PBEsol run on calcium pyroantimonate [P-1, No. 2] finished: hole mass (harmonic mean over directions) = 3.941 m_e, shear modulus (Hill average) = 30.65 GPa, Young's modulus (Hill average) = 81.70 GPa, Poisson's ratio (Hill average) = 0.333, longitudinal speed of sound in a polycrystal = 5.249 km/s
r²SCAN run on wurtzite indium phosphide, -0.8% [11-20] uniaxial strain finished: lowest optical phonon at the zone centre (negative if imaginary) = 53.53 cm⁻¹
Tersoff (force field) run on wurtzite ZnO [P63mc], -3% biaxial strain in the (10-10) plane, other dimensions held (remark: without LO-TO splitting) finished: highest zone-center phonon = 756 cm⁻¹; vs experimental value: ZnO (P63mc): highest zone-centre phonon 552 cm⁻¹ (the silent B1 mode, at 10 K, by inelastic neutron scattering, on a single crystal)
PET-OMAD-S (machine-learned potential) run on YCuHfS4 [Imma, No. 74] finished: bulk modulus = 78 GPa
GAM run on gamma-TiCu [P4/nmm, No. 129], +2.4% biaxial strain parallel to (100) finished: lowest optical phonon at the zone centre (negative if imaginary) = 181.7 cm⁻¹
LDA run on BaBeGeO4 [Cm, No. 8] finished: hole mass (harmonic mean over directions) = 2.134 m_e
MACE-MPA-0 (machine-learned potential) run on CuGa5O8 [F-43m, No. 216] finished: bulk modulus = 159 GPa
PBEsol+D3(BJ) run on MgCdZn2Te4 [I-42m, No. 121] (remark: doubtful: it includes the strain energy of another functional's geometry) finished: formation energy = -0.38 eV per atom
PBEsol run on Nb3VW2 [P3m1, No. 156] finished: bulk modulus = 227 GPa
PBEsol run on Pt2Au [I4/mmm, No. 139] finished: volume = 15.7 Å³ per atom
r2SCAN+D3(BJ) run on 2H-tungsten disulfide, +2% [1-100] uniaxial strain finished: energy relative to the unstrained cell = 5.147 meV/atom, uniaxial stress, positive in tension = 4.597 GPa
r²SCAN run on ScZrIn [I4mm] finished: computed band gap = 0.00 eV
PBEsol run on Cd2Zn3S2Te3 [R3m, No. 160], at a pressure of 1.5 GPa finished: lowest optical phonon at the zone centre (negative if imaginary) = 22.83 cm⁻¹
SCAN+rVV10 run on CaTiZnGa [F-43m] finished: density of states within about 0.2 eV of the Fermi level = 0.661 states/eV per atom, mean Fermi velocity = 2.703 10⁵ m/s, spin polarisation near the Fermi level = 48.62 %, largest spin moment on one atom = 0.982 μB
LDA run on Cd2Zn2SSe3 [P3m1, No. 156] (remark: doubtful) finished: mean electronic relative permittivity = 7.356, long-wavelength refractive index (mean over directions) = 2.712
HSE06 run on Hf3TaSe6Te2 [P2/m] finished: computed band gap = 0.00 eV
PBEsol run on Zn2HgSbI3 [Pm, No. 6] (remark: doubtful: the gap is so narrow that the bands may be inverted) finished: electron effective mass = 0.08 electron masses
PET-OMat-S (machine-learned potential) run on AuPb [P2_1/m, No. 11] finished: lowest optical phonon at the zone centre (negative if imaginary) = 29.61 cm⁻¹
PBEsol run on Ti2W3C2N3 [P-6m2, No. 187] finished: bulk modulus = 337 GPa
r²SCAN run on tetragonal Sr2CaWO6 finished: volume = 13.9 Å³ per atom; vs experimental value: Sr2CaWO6 (P21/c): volume 13.84 Å³/atom (293 K, diffraction)
PET-OMat-S (machine-learned potential) run on HfPd5Zn [P4/mmm, No. 123] finished: shear modulus (Hill average) = 52.16 GPa, Young's modulus (Hill average) = 138.6 GPa, elastic constant C11 = 194.6 GPa, elastic constant C12 = 102.3 GPa, elastic constant C13 = 114.9 GPa, elastic constant C33 = 163.9 GPa
r2SCAN+D3(BJ) run on Pt5S3Se5Te2 [P3m1, No. 156], at a pressure of 8 GPa finished: density of states within about 0.4 eV of the Fermi level = 0.260 states/eV per atom
r²SCAN run on aluminum tantalate [P2/c, No. 13] finished: bulk modulus = 233 GPa
PET-OMat-S (machine-learned potential) run on Ta2Nb [P4/nmm, No. 129] finished: lowest optical phonon at the zone centre (negative if imaginary) = 45.49 cm⁻¹